First-principles data

Formula; Symmetry; Case; Method; Remark; Result; observed
O3-CoNaO2; R-3m, No. 166; -; revPBE; -; hole eff. mass (directional harmonic avg.) 4.591 m_0; -
spinel MgRh2O4; Fd-3m; -2% uniaxial strain along [001]; GGA-PBEsol; doubtful; effective mass of electrons 0.56 m_0; -
Zr-Pd-Au-In compound ZrPdAuIn; P4mm, No. 99; -; DFT-LDA; -; "near-Fermi-level density of states (DOS, window half-width ≈ 0.2 eV) 0.463 states/eV per atom; mean Fermi velocity ⟨v_F⟩ 5.182 10⁵ m/s"; -
wolframite-type WMgO4; -; -; HSE06@PBE; -; calculated E_g^dir 5.232 eV; band gap 4.06 eV (wolframite, monoclinic)
CaCu5-type Co5Y; -; under biaxial strain of -1.5% in the (0001) plane; GGA-PBEsol; -; "unit cell dimension a 4.754 Å; unit-cell parameter c 3.940 Å; crystal density 8.258 g/cm³; mean nearest-neighbor separation 2.446 Å; shortest Y–neighbor distance in the first coordination shell 2.745 Å; longest center-to-vertex distance in the Y coordination polyhedron 3.087 Å"; "unstrained Co5Y (hexagonal, P6/mmm): density 7.59 g/cm³; unstrained Co5Y (P6/mmm): a = 4.94, c = 3.98 Å"
Cs2SnPbCl6; P4/mmm; at 8 GPa; DFT-LDA; -; average volume per atom 27.2 Å³ per atom; -
Ti-Co-Al compound Ti2CoAl3; P4mm, No. 99; under 2.5 GPa pressure; r2SCAN meta-GGA; -; near-Fermi-level density of states (DOS, window half-width ≈ 0.2 eV) 0.733 states/eV per atom; -
cesium arsenide (Cs3As); Fm-3m, No. 225; -; r2SCAN meta-GGA; -; formation energy per atom -0.40 eV per atom; -
hafnium titanium boride (HfTiB2); P21/m, No. 11; -; SCAN; doubtful: it includes the strain energy of another functional's geometry; formation energy per atom -0.78 eV per atom; -
tungsten niobium sulfide (WNbS4); P-6m2, No. 187; under biaxial strain of -0.5% in the (0001) plane; PBE+D3(BJ); -; strain component in the direction normal to (0001) 0.098 %; -
tungsten molybdenum sulfide (WMoS4); -; ultrathin sheet, both in-plane lattice constants changed by -0.75%; HSE06@PBE; -; calculated bandgap 2.36 eV; -
cubic PbCsF3; -; ε_biax = +2% in the (001) plane, all other strains zero; GGA-PBE; -; "mean nearest-neighbor separation 2.677 Å; shortest F–neighbor distance in the first coordination shell 2.448 Å; longest center-to-vertex distance in the F coordination polyhedron 2.497 Å"; -